Calculations on V2InC [No. 194] with DFT-PBEsol yield a crystallographic density D_x of 7.313 g/cc, a mean NN distance of 2.235 Å, a lattice parameter along the a axis of 2.987 Å, a c lattice constant of 13.44 Å and an average of the 3 shortest interatomic distances from the V site of 2.018 Å.

With DFT-PBEsol, we obtain for LaZrC4 [No. 2] (lattice parameters set to CaZrC4 values) a mean NN distance of 1.664 Å and an average of the 10 shortest interatomic distances from the La site of 2.686 Å.

In the lab, ZrS2 (P-3m1) shows a band gap of 1.82 eV. With DFT (LDA), we obtain for ZrS2 [No. 14] a calculated bandgap of 0.38 eV.

Calculations on BAl6PAs6 [No. 44] with DFT-PBE yield an electron effective mass of 0.24 m_e.

Calculations on ordered NbAs0.25P0.75 [No. 25] (+2% (001) biaxial strain, out-of-plane dimension fixed) with DFT (LDA) yield a D(E) averaged from about 0.2 eV below to about 0.2 eV above E_F of 0.161 states/eV per atom.

With r2SCAN+rVV10, we obtain for ordered AlSe0.5S0.5 [No. 160] (at p = 1.5 GPa) an electron effective mass of 0.47 m_e.

Calculations on MgZnGe2O6 [No. 146] with DFT-PBEsol yield a V/N of 9.9 A^3/atom.

With DFT-r2SCAN, we obtain for ordered Sn0.0625Si0.25Ge0.6875 [No. 6] (+2% (010) biaxial strain, out-of-plane dimension fixed) a mean NN distance of 2.450 Å, a minimum first-shell coordination distance d_min of Si of 2.355 Å and a largest Si–ligand distance in the first coordination shell of 2.597 Å.

When unstrained Ba2YNbO6 (Fm-3m) is measured, the band gap is 3.8 eV (powder, diffuse reflectance). With HSE06@PBE, we obtain for double perovskite Ba2YNbO6 (+0.75% [111] uniaxial strain) a calculated min. direct gap of 4.799 eV.

Calculations on FeB-type TiSi [No. 62] (+1.5% [100] uniaxial strain) with DFT (LDA) yield a D(E) averaged from about 0.2 eV below to about 0.2 eV above E_F of 0.312 states/eV per atom.

With DFT-PBE, we obtain for PbSi2C2Sn [No. 156] a D(E) averaged from about 0.2 eV below to about 0.2 eV above E_F of 0.281 states/eV per atom.

With DFT-PBE, we obtain for ordered Ti0.5Zr0.5Se2 [No. 74] a formation enthalpy of -1.25 eV per atom.

Calculations on Sn3C [No. 156] with PET-OMat-S (machine-learned potential) yield a formation enthalpy of 0.53 eV per atom.

With PET-OMAD-S (machine-learned potential), we obtain for phenacite-type Ge3N4 (initially P63/m) a ΔE relative to I-43d of -46.83 meV per atom.

Experimentally, SiO2 (P3221) has a volume of 12.56 Å³/atom (diffraction). With PET-OMat-S (machine-learned potential), we obtain for SiO2 [No. 5] a V/N of 17.5 A^3/atom.

Calculations on CoNiCuAl3 [No. 38] (+1.5% shear, axes [100] and [001]) with PET-MAD-S 1.6 (machine-learned potential) yield a strain energy per atom of 1.081 meV per atom and a shear stress σ_s of 1.925 GPa.

With DFT-PBEsol, we obtain for Cs2S3 [Cmc21] a directionally averaged hole effective mass (harmonic mean) of 3.022 m_e.

With MACE-MPA-0 (machine-learned potential), we obtain for SrBiO2Cl [No. 63] a V/N of 21.2 A^3/atom.

Calculations on AuAg2CuIn12 [No. 25] (at p = 1 GPa) with PET-MAD-S 1.6 (machine-learned potential) yield a V/N of 23.8 A^3/atom.

Measurements on unstrained In7Te10 (R32) find a = 14.873, c = 18.91 Å (diffraction). Calculations on In7Te10 [No. 155] (-2.4% (11-20) biaxial strain) with DFT-PBEsol yield a c lattice constant of 18.42 Å, a crystallographic density D_x of 5.904 g/cc, a mean NN distance of 2.771 Å, a minimum first-shell coordination distance d_min of In of 2.732 Å, a largest In–ligand distance in the first coordination shell of 2.867 Å and an out-of-plane strain ε_⊥ for the (11-20) orientation of 2.069 %.

With DFT-PBEsol, we obtain for ZrTiO4 [Pmma] (-3% biaxial strain in the (001) plane) a largest Zr–ligand distance in the first coordination shell of 2.217 Å and an out-of-plane strain ε_⊥ for the (001) orientation of 4.302 %.

With SevenNet-l3i5 (machine-learned potential), we obtain for AlInGa2O6 [No. 146] an isotropic shear modulus μ (Hill approximation) of 84.83 GPa, a modulus of elasticity (Hill average) of 221.2 GPa, a c11 of 341.8 GPa, a c12 of 159.1 GPa, a c13 of 103.8 GPa and a c33 of 289.2 GPa.

Calculations on CuAu-ordered AgInSe2 (+3% (110) biaxial strain, out-of-plane dimension fixed) with DFT-PBEsol yield a strain energy per atom of 15.40 meV per atom and a mean in-plane stress σ_∥ (positive = tensile) of 2.997 GPa.

Calculations on Pb3Ti2SiO9 [No. 123] (at p = 2.5 GPa) with DFT-PBEsol yield an electron effective mass of 0.61 m_e.

Measurements on ScLaO3 (Pnma) find a band gap of 6.0 eV (onset of optical conductivity). Calculations on ScLaO3 [No. 161] with DFT-HSE06 yield a calculated min. direct gap of 5.960 eV.

Calculations on Sr2CrMnO5 [No. 46] with PBE+U yield a largest local magnetic moment (spin contribution) of 4.080 μ_B.

With PET-OMat-S (machine-learned potential), we obtain for Sc2InGaAl2N6 [P1] a formation enthalpy of -0.93 eV per atom.

Measurements on CuSe (hexagonal CuSe, P63/mmc) find a highest zone-centre phonon of 262 cm⁻¹ (powder, micro-Raman spectroscopy). Calculations on CuSe [No. 186] with PET-OMAD-S (machine-learned potential) (remark: without LO-TO splitting) yield a maximum zone-center phonon frequency (no LO-TO splitting) of 226 cm⁻¹.

With DFT-PBEsol, we obtain for ordered Zr0.5Hf0.5N [No. 123] (lattice parameters set to ZrTiN2 values) a mean NN distance of 2.199 Å and an average of the 6 shortest interatomic distances from the Hf site of 2.203 Å.

Calculations on Sc2InAl2N5 [R-3m] (-3.6% biaxial strain in the (11-20) plane) with DFT-PBE yield a V/N of 10.1 A^3/atom.

With DFT-HSE06, we obtain for an atomically thin sheet of TiSn2S3Se3 (uniaxial strain ε_xx = -1%, x ∥ shortest lattice vector) (remark: doubtful) an ionization potential (IP) of 6.54 eV.

Calculations on EuCo2C2 [I4/mcm] with PBE+U yield a V/N of 15.6 A^3/atom.